Simulation summary

Compound	Space group	System	observed	Theory	Remark	Result
TiCo7	P-6m2	-	-	vdW-DF2	doubtful: it includes the strain energy of another functional's geometry	E_f -0.03 eV atom⁻¹
monoclinic Ba4Zn2PNAs2	#6	-	-	DFT-r2SCAN	doubtful	reciprocal of the direction-averaged inverse hole effective mass 0.317 m_e
orthorhombic Mg3Be2Se4Te	#44	-	-	DFT-PBEsol	-	reciprocal of the direction-averaged inverse hole effective mass 0.566 m_e
tetragonal KCuBi2O2Se2	#115	cell parameters taken from AgCuBi2O2Se2	-	WC	-	calculated energy gap 0.50 eV
tetragonal magnesium hafnium nitride MgHf3N4	#139	+1.5% uniaxial deformation along [001]	-	DFT-r2SCAN	-	mean lateral strain ε_lat -0.244 %
hexagonal scandium phosphide (ScP)	#187	+1.5% uniaxial deformation along [11-20]	unstrained ScP (Fm-3m): band gap = 1.1 eV	DFT-HSE06	-	calculated energy gap 0.00 eV
trigonal chromium zirconium selenide Cr4ZrSe8	#164	(0001) in-plane biaxial strain of +1.5%	-	DFT-PBEsol	-	atomic volume 19.8 Å3/atom
tetragonal Cr-Zn compound CrZn3	#139	-	-	DFT-r2SCAN	-	atomic volume 14.2 Å3/atom
triclinic C5H4N2O3Te2	#2	external pressure of 2 GPa	-	r2SCAN+D3(BJ)	-	calculated minimum direct band gap 1.829 eV
monoclinic AgHg2GaSe3S	#8	-	-	DFT-HSE06	-	calculated minimum direct band gap 0.748 eV
orthorhombic cadmium titanium nitride CdTiN2	#33	-	-	DFT-HSE06	-	calculated energy gap 3.07 eV
W2CoPt	Pmmm	-	-	LAK	-	mean density of states in a window of roughly ±0.2 eV centred on EF 0.554 states/eV per atom; Fermi velocity averaged over the Fermi surface 4.631 10⁵ m/s; degree of spin polarisation around EF -3.16 %; largest local magnetic moment (spin contribution) 1.595 Bohr magnetons
monoclinic Tl5HF4	#12	-	-	DFT-PBEsol	-	atomic volume 20.4 Å3/atom
HfZrSn2S8	C2/m	-2.4% biaxial strain in the (001) plane	-	HSE06@PBE	-	calculated minimum direct band gap 1.103 eV
monoclinic gallium sesquisulfide (Ga2S3)	#8	[001] axis strained by +1.6%, remaining dimensions unchanged	-	DFT-r2SCAN	-	CBM effective mass 0.35 m_e
trigonal Co-Ni-Ga compound Co3NiGa2	#164	cell parameters taken from Rh3NiGa2	-	DFT-r2SCAN	-	total magnetic moment per atom 0.72 Bohr magnetons per atom
MnP-type SnPd	-	-	-	DFT-r2SCAN	-	E_f -0.51 eV atom⁻¹
orthorhombic RuF2Br2	#65	-	-	DFT (LDA)	not the ground state	total magnetic moment per atom 0.39 Bohr magnetons per atom
tetragonal Lu-Ga compound LuGa3	#139	-	-	r2SCAN+SOC	-	mean density of states in a window of roughly ±0.4 eV centred on EF 0.436 states/eV per atom
LiBeP	P63/mmc	-	-	DFT-PBEsol	-	E_f -0.55 eV atom⁻¹
tetragonal SrCuSeF	#129	+1.5% biaxial (001) strain at constant perpendicular cell length	SrCuSeF (P4/nmm): optical gap = 2.8 eV (at an unstated temperature, by optical transmission, on a film)	RS-DDH	-	calculated minimum direct band gap 2.446 eV; median ħω of optical transitions 7.042 eV
monoclinic NaP3O8	#12	[001] axis strained by -3%, remaining dimensions unchanged	-	DFT-PBEsol	-	calculated minimum direct band gap 4.565 eV
monoclinic Rh-Ni-Pt-Al compound Rh4NiPtAl6	#12	-	-	DFT-r2SCAN	-	compression modulus 204 GPa
hexagonal V2SiN2S2	#187	-	-	PET-MAD-S 1.6 (machine-learned potential)	-	E_f -1.00 eV atom⁻¹
rhombohedral lead cadmium selenide Pb3CdSe4	#166	-	-	r2SCAN+rVV10	-	C13 45.81 GPa; C33 83.56 GPa; C44 32.90 GPa; Poisson's ratio (Voigt–Reuss–Hill average) 0.316; longitudinal wave speed cL in a polycrystal 3.379 km/s; vt (polycrystal) 1.752 km/s
tetragonal Zr-Ti-Pd compound ZrTiPd2	#123	(001) in-plane biaxial strain of -0.5%	-	LAK	-	mean density of states in a window of roughly ±0.2 eV centred on EF 0.817 states/eV per atom; Fermi velocity averaged over the Fermi surface 4.094 10⁵ m/s; strain energy 0.439 meV per atom; ⟨σ∥⟩ (tension positive) -0.905 GPa
monoclinic Ge4SeTe3	#6	-1.6% uniaxial deformation along [100]	-	r2SCAN+rVV10	-	lattice parameter a 4.246 Å; lattice constant b 4.135 Å; lattice parameter c 11.93 Å; density 5.977 g/cm^3; mean distance to the closest neighbouring atom 2.736 Å; shortest Te nearest-neighbour distance 2.794 Å
copper aluminate spinel	-	-	-	DFT-HSE06	doubtful: the run may have ended in a false, metastable or unconverged electronic or spin state	calculated energy gap 0.00 eV
SrTlO3	Pm-3m	-	-	DFT-r2SCAN	-	E_f -1.42 eV atom⁻¹
TaGaF3	Pm-3m	-	-	DFT-PBEsol	doubtful: the cell is unstable against strain in DFT	C11 185.6 GPa; C12 66.71 GPa; C44 -38.54 GPa
tetragonal Sc-Ti-Ru-In compound ScTiRuIn	#99	-	-	DFT-r2SCAN	-	atomic volume 18.1 Å3/atom
tetragonal barium manganese tungstate (Ba2MnWO6)	#139	-	-	AK13	not the ground state	total magnetic moment per atom 0.50 Bohr magnetons per atom